Calculated properties

Compound; Symmetry; Theory; Result; expt.
defect chalcopyrite CdAl2S4; I-4; r²SCAN+rVV10; "highest Γ-point phonon frequency without LO–TO splitting 453 cm⁻¹; position of the strongest Raman peak between 120 and 400 cm⁻¹ 218 cm⁻¹; absolute Raman efficiency of the dominant line in the 120–400 cm⁻¹ window 688.0 10⁻⁹ per cm and steradian; total Raman scattering efficiency in the 120–400 cm⁻¹ range (excluding LO modes) 788.3 10⁻⁹ per cm and steradian; peak area of the strongest Raman mode in the 120–400 cm⁻¹ region normalized to the area of the entire spectrum 71 %"; highest zone-centre phonon = 447 cm⁻¹ (at room temperature, by Raman scattering, on a single crystal)
SiCH2Br2; Ima2; r²SCAN+rVV10; "highest Γ-point phonon frequency without LO–TO splitting 3064 cm⁻¹; position of the strongest Raman peak between 120 and 400 cm⁻¹ 341 cm⁻¹; absolute Raman efficiency of the dominant line in the 120–400 cm⁻¹ window 184.1 10⁻⁹ per cm and steradian; total Raman scattering efficiency in the 120–400 cm⁻¹ range (excluding LO modes) 363.5 10⁻⁹ per cm and steradian; peak area of the strongest Raman mode in the 120–400 cm⁻¹ region normalized to the area of the entire spectrum 23 %"; -
MgInGaS4; R3m; r²SCAN+rVV10; "highest Γ-point phonon frequency without LO–TO splitting 448 cm⁻¹; frequency ω of the phonon with the highest Raman intensity 108 cm⁻¹; dS/dΩ of the strongest Raman line with ω > 50 cm⁻¹ 1168.2 10⁻⁹ per cm and steradian; total Raman dS/dΩ (non-LO modes with ω > 50 cm⁻¹) 3343.1 10⁻⁹ per cm and steradian; contribution of the strongest Raman mode to the total peak area above 50 cm⁻¹ (without longitudinal optical modes) 35 %"; -
CsPbF3; R3c; DFT-r2SCAN; "highest Γ-point phonon frequency without LO–TO splitting 410 cm⁻¹; position of the strongest Raman peak between 120 and 400 cm⁻¹ 158 cm⁻¹; absolute Raman efficiency of the dominant line in the 120–400 cm⁻¹ window 67.2 10⁻⁹ per cm and steradian; total Raman scattering efficiency in the 120–400 cm⁻¹ range (excluding LO modes) 123.1 10⁻⁹ per cm and steradian; peak area of the strongest Raman mode in the 120–400 cm⁻¹ region normalized to the area of the entire spectrum 20 %"; -
ScAlBr6; P312; r²SCAN+rVV10; "highest Γ-point phonon frequency without LO–TO splitting 333 cm⁻¹; position of the strongest Raman peak between 120 and 400 cm⁻¹ 173 cm⁻¹; absolute Raman efficiency of the dominant line in the 120–400 cm⁻¹ window 254.5 10⁻⁹ per cm and steradian; total Raman scattering efficiency in the 120–400 cm⁻¹ range (excluding LO modes) 437.1 10⁻⁹ per cm and steradian; peak area of the strongest Raman mode in the 120–400 cm⁻¹ region normalized to the area of the entire spectrum 43 %"; -
Lu5YNiCu3; P4mm; DFT-r2SCAN; "highest Γ-point phonon frequency without LO–TO splitting 143 cm⁻¹; lowest optical phonon frequency 33 cm⁻¹; frequency of Y vibrating in phase with its periodic images 99 cm⁻¹"; -
cubic antiperovskite Na3OI; -; r²SCAN+rVV10; "highest Γ-point phonon frequency without LO–TO splitting 331 cm⁻¹; strongest IR peak wavenumber 331 cm⁻¹; strongest IR peak intensity normalized to the sum of all IR intensities 66 %; IR intensity of the strongest mode 820 km/mol per formula unit; total IR intensity per unit volume 12.35 km/mol per Å³"; -
Cs2RbAlF6; Fm-3m; DFT-r2SCAN; "highest Γ-point phonon frequency without LO–TO splitting 561 cm⁻¹; strongest IR peak wavenumber 561 cm⁻¹; strongest IR peak intensity normalized to the sum of all IR intensities 68 %; IR intensity of the strongest mode 1531 km/mol per formula unit; total IR intensity per unit volume 12.15 km/mol per Å³"; -
LiTlCl4; I-4; r²SCAN+rVV10; "highest Γ-point phonon frequency without LO–TO splitting 358 cm⁻¹; position of the strongest Raman peak between 120 and 400 cm⁻¹ 284 cm⁻¹; absolute Raman efficiency of the dominant line in the 120–400 cm⁻¹ window 1146.3 10⁻⁹ per cm and steradian; total Raman scattering efficiency in the 120–400 cm⁻¹ range (excluding LO modes) 1517.5 10⁻⁹ per cm and steradian; peak area of the strongest Raman mode in the 120–400 cm⁻¹ region normalized to the area of the entire spectrum 42 %"; -
SrHgTi2O6; P42/nmc; DFT-r2SCAN; highest Γ-point phonon frequency without LO–TO splitting 775 cm⁻¹; -
Rb2LiAlF6; Fm-3m; DFT-r2SCAN; "highest Γ-point phonon frequency without LO–TO splitting 544 cm⁻¹; strongest IR peak wavenumber 544 cm⁻¹; strongest IR peak intensity normalized to the sum of all IR intensities 38 %; IR intensity of the strongest mode 992 km/mol per formula unit; total IR intensity per unit volume 20.01 km/mol per Å³"; -
Li7Si2; P-6m2; DFT-r2SCAN; "highest Γ-point phonon frequency without LO–TO splitting 432 cm⁻¹; lowest optical phonon frequency -101 cm⁻¹"; -
Rb2SbClF4; Cmcm; DFT-r2SCAN; "highest Γ-point phonon frequency without LO–TO splitting 450 cm⁻¹; position of the strongest Raman peak between 120 and 400 cm⁻¹ 267 cm⁻¹; absolute Raman efficiency of the dominant line in the 120–400 cm⁻¹ window 22.0 10⁻⁹ per cm and steradian; total Raman scattering efficiency in the 120–400 cm⁻¹ range (excluding LO modes) 86.1 10⁻⁹ per cm and steradian; peak area of the strongest Raman mode in the 120–400 cm⁻¹ region normalized to the area of the entire spectrum 14 %"; -
vacancy-ordered double perovskite Rb2HfCl6; Fm-3m; r²SCAN+rVV10; "highest Γ-point phonon frequency without LO–TO splitting 341 cm⁻¹; position of the strongest Raman peak between 120 and 400 cm⁻¹ 171 cm⁻¹; absolute Raman efficiency of the dominant line in the 120–400 cm⁻¹ window 229.1 10⁻⁹ per cm and steradian; total Raman scattering efficiency in the 120–400 cm⁻¹ range (excluding LO modes) 349.2 10⁻⁹ per cm and steradian; contribution of the strongest Raman mode between 120 and 400 cm⁻¹ to the total peak area above 50 cm⁻¹ (without longitudinal optical modes) 62 %"; -
GeF2; P212121; r²SCAN+rVV10; "highest Γ-point phonon frequency without LO–TO splitting 549 cm⁻¹; position of the strongest Raman peak between 120 and 400 cm⁻¹ 149 cm⁻¹; absolute Raman efficiency of the dominant line in the 120–400 cm⁻¹ window 27.5 10⁻⁹ per cm and steradian; total Raman scattering efficiency in the 120–400 cm⁻¹ range (excluding LO modes) 144.2 10⁻⁹ per cm and steradian; peak area of the strongest Raman mode in the 120–400 cm⁻¹ region normalized to the area of the entire spectrum 9 %"; -
BaAuPb3; P4/nmm; DFT-r2SCAN; "highest Γ-point phonon frequency without LO–TO splitting 116 cm⁻¹; lowest optical phonon frequency 18 cm⁻¹; frequency of Ba vibrating in phase with its periodic images 53 cm⁻¹"; -